At the rev-vdW-DF2 level, BaGaBO3F2 [#176] shows a calculated band gap E_g of 5.3 eV.

According to DD-RSH-CAM, Cs4BeSb2 [R-3m] has a calculated band gap E_g of 2.2 eV.

According to M06, Au2CdSiS3Te [#8] has a calculated band gap E_g of 1.5 eV.

According to AM05+SOC, Sc2SbTe [#187] has a calculated band gap E_g of 0.0 eV.

At the MS-B86bl level, TiSi5C6 [#156] shows a calculated band gap E_g of 1.1 eV.

According to PBEsol, RbKNaTiOF5 [#44] has a calculated band gap E_g of 4.1 eV.

At the evGW@r2SCAN level, delafossite CuInO2 ([0001] axis strained uniaxially by +1%) shows a calculated band gap E_g of 2.0 eV.

At the HSE06 level, intermetallic Sc3Os2Au [#123] shows a calculated band gap E_g of 0.0 eV.

According to HSE06, BaAl2Te4 (barium aluminum telluride) [#97] has a calculated band gap E_g of 2.3 eV.

At the r2SCANh level, CaMgSeS [#38] shows a calculated band gap E_g of 3.8 eV.

According to DD-RSH-CAM, MgCd2WO6 (magnesium cadmium tungsten oxide) [#146] (at a pressure of 5 GPa) has a calculated band gap E_g of 5.2 eV.

At the HSE06 level, Ga2CO [#115] shows a calculated band gap E_g of 1.8 eV.

At the rVV10 level, Ag2HfI6 (silver hafnium iodide) [#148] (in the Na2HfI6 lattice) shows a calculated band gap E_g of 1.3 eV.

At the TASK level, wurtzite GaP (under biaxial strain of -0.75% in the (10-10) plane) shows a calculated band gap E_g of 2.2 eV. Measurements on GaP (wurtzite, P63mc) find a band gap of 2.13 eV (nanostructure, 4 K).

At the r2SCAN+SOC level, L12 Fe3Ga [Pm-3m] (+4.5% shear strain between [001] and [110]) shows a calculated band gap E_g of 0.0 eV.

At the LDA level, intermetallic ZrW [#227] shows a calculated band gap E_g of 0.0 eV.